Simulation summary

When InAlPAs (space group R3m) is calculated with DFT-PBE (remark: doubtful: it includes the strain energy of another functional's geometry), the ΔE_f is -0.34 eV/atom.
When BaPbNb₂O₆ (space group Fm-3m) is calculated with DFT-PBEsol, the unit-cell edge length a is 8.109 Å.
When a Sb_Sn center in Sn₂GeSiO₈ (space group Cmmm) (1 in 4) is calculated with DFT-r2SCAN (remark: doubtful), the energy of substitution is 2.25 eV.
When the (11-20) surface of InAl2N3 (space group P3m1) (6.5 Å film) is calculated with DFT-r2SCAN, the ionization potential is 5.45 eV.
We ran DFT-PBE on a sheet of Bi6Te6Se2S (remark: doubtful: it includes the strain energy of another functional's geometry) and found that its enthalpy of mixing from the two-dimensional end members Bi₂Te₂Se and Bi₂Te₂S of the same structure type is 2.131 meV per atom.
We ran DFT (LDA) on ordered Hf₀.₅Zr₀.₅O₂ (space group Pmmn) and found that its atomic volume is 10.7 A^3/atom.
When HfMoC (space group P3m1) is calculated with DFT-PBE, the electronic DOS in a window of about ±0.4 eV centered on the Fermi energy is 0.609 states/eV per atom.
When Ga₄Te₂SeS (space group Cm) is calculated with rev-vdW-DF2, the CBM effective mass is 0.16 mₑ.
We ran DFT-PBE on Ge3Si2C (space group Imm2) (remark: doubtful: it includes the strain energy of another functional's geometry) and found that its ΔE_f is 0.36 eV/atom.
We ran rev-vdW-DF2 on GeSb₂Se₂Te₂ (space group R3m) and found that its atomic volume is 28.5 A^3/atom.
Experimentally, FeTe (P4/nmm) has a work function of 4.43 eV (film, 10 layers, (001) face, UPS). We ran DFT (LDA) on a freestanding sheet of tetragonal FeTe (space group P4/nmm) (1 layer) and found that its WF is 4.42 eV.
We ran r2SCAN+rVV10 on a Cl_S center (site 1 of 2) in 3R-WS₂ (1 in 32) and found that its energy of substitution is 1.70 eV.
We ran DFT-PBEsol on alpha-quartz GeO₂ (remark: doubtful) and found that its average nearest-neighbour interatomic distance is 1.752 Å and its average distance d_avg from Ge to the 4 nearest atoms is 1.755 Å.
When a thin film exposing the (100) face of ordered Mg₀.₅Zn₀.₅F₂ (about 13 Å thick ({110} on the underlying tetragonal axes), with H for the outermost F) is calculated with DFT-PBE, the ionization potential is 6.20 eV.
We ran AM05 on a freestanding sheet of BiSbS₃ and found that its CBM depth below vacuum is 5.08 eV.
We ran DFT-r2SCAN on the (0001) surface of hcp Ni (space group P63/mmc) (14.1 Å film) and found that its magnetic moment per atom is 0.70 μ_B/atom.
We ran DFT-PBE on NbWSi₄ (space group Cmmm) and found that its unit-cell edge length a is 4.603 Å, its lattice constant b is 8.036 Å, its lattice parameter c is 4.603 Å, its crystal density is 7.590 g/cm^3, its average nearest-neighbour interatomic distance is 2.662 Å and its shortest interatomic contact is 2.661 Å.
In the lab, RuSi (P213) shows a band gap of 0.31 eV (activated resistivity). We ran DFT-PBEsol on B20 RuSi and found that its calculated energy band gap is 0.20 eV.
We ran DFT-PBEsol on a neutral V_Zn center in stannite Cu₂ZnSnS₄ (32-atom cell, from the pure elements) and found that its ΔE_f is 2.18 eV.
We ran MACE-MPA-0 (machine-learned potential) on spinel Sc₂ZnO₄ and found that its v_L (polycrystal) is 7.691 km s⁻¹, its polycrystalline transverse sound velocity is 4.060 km s⁻¹ and its θ_D^el is 586.2 K.
As measured, bulk NiAl (CsCl structure, Pm-3m) has a band gap of 0 eV (metallic, no gap). We ran RPBE on the (110) face of B2 NiAl (space group Pm-3m) (12.1 Å film) and found that its calculated energy band gap is 0.00 eV.
We ran DFT-PBEsol on a neutral In_As center (next to 3 Ga and 1 In) in ordered In₀.₅Ga₀.₅As (space group P3m1) (36-atom cell) (remark: doubtful) and found that its net magnetic moment of the simulation cell (spin only) is 0.239 μB and its maximum local spin moment is 0.018 μB.
We ran revPBE+D3(BJ) on a neutral V_Zn center (site 2 of 2) in ordered Mg₀.₅Zn₀.₅O (space group P3m1) (32-atom cell) and found that its net magnetic moment of the simulation cell (spin only) is 1.989 μB and its maximum local spin moment is 0.376 μB.
We ran DFT-PBEsol on InGa2AlP4 (space group Amm2) and found that its ε_s is 12.6.
When Ba₃SrIn₄O₁₀ (space group P1) is calculated with SevenNet-0 (machine-learned potential), the ΔE_f is -2.11 eV/atom.
When AlB2-type TaB₂ is calculated with DFT-r2SCAN, the electronic DOS in a window of about ±0.4 eV centered on the Fermi energy is 0.312 states/eV per atom.
We ran DFT-PBE on a neutral Zn vacancy in MgCdZnO3 (space group P3m1) (24-atom cell) and found that its avg. 1NN radial relaxation around the defect (+ outward, − inward) is 0.232 Å and its greatest distance moved by any host atom is 0.263 Å.
When Sn₂Ge₂SeS₂Te (space group Pm) is calculated with rev-vdW-DF2, the crystal density is 5.295 g/cm^3, the average nearest-neighbour interatomic distance is 2.607 Å, the unit-cell edge length a is 4.694 Å, the lattice constant b is 3.973 Å, the lattice parameter c is 10.99 Å and the lattice angle β of the conventional cell is 90.54 degrees.
When a neutral V_Zn center in ordered Mg₀.₂₅Zn₀.₇₅O (space group Pm-3m) (32-atom cell, from the pure elements) is calculated with MACE-MPA-0 (machine-learned potential), the ΔE_f is 2.80 eV.
We ran rVV10 on a freestanding sheet of orthorhombic PdS₂ (space group Pbca) (1 layer) and found that its average nearest-neighbour interatomic distance is 2.204 Å, its thickness between the outermost atoms is 1.312 Å, its unit-cell edge length a is 5.507 Å and its lattice constant b is 5.615 Å.
When ordered Mg₀.₅Zn₀.₅Te (space group P3m1) is calculated with PET-OMat-S (machine-learned potential), the ΔE_f is -0.66 eV/atom.
When La3Ga (space group Pm-3m) is calculated with PW91, the electronic DOS in a window of about ±0.2 eV centered on the Fermi energy is 1.366 states/eV per atom and the mean Fermi velocity ⟨v_F⟩ is 3.051 10⁵ m/s.